Formula & Space group & Functional & Calculated band gap E_g [eV] & expt. \\
\hline
ZnMo2O4 & Fd-3m & HSE06 & 2.48 & - \\
Sr3Bi3O7 & P21/m & r2SCANh & 1.85 & - \\
LiCuZnSiS4 & Pc & HSE06 & 3.67 & - \\
Ti21W2O48 & Pmm2 & r2SCAN & 1.05 & - \\
RbCuHfS3 & Cmcm & HSE06 & 1.66 & band gap 1.7 eV (powder, diffuse reflectance) \\
Ga3Al2O6(AsO4) & R-3 & G0W0 with spin-orbit coupling & 5.19 & - \\
Zr2GaN & P63/mmc & HSE06 & 0.00 & - \\
LaCu3Se3 & Pnma & HSE06+D3 & 1.47 & - \\
MgScZr3N5 & Cmmm & r2SCAN & 0.00 & - \\
CdIn2GeAs4 & I-42m & r2SCAN+rVV10 & 0.14 & - \\
lithium triniobate (LiNb3O8) & P21/c & r2SCAN & 3.60 & band gap 3.89 eV (powder, optical absorption edge) \\
ZnBeS2 & I-42d & HSE06 & 4.14 & - \\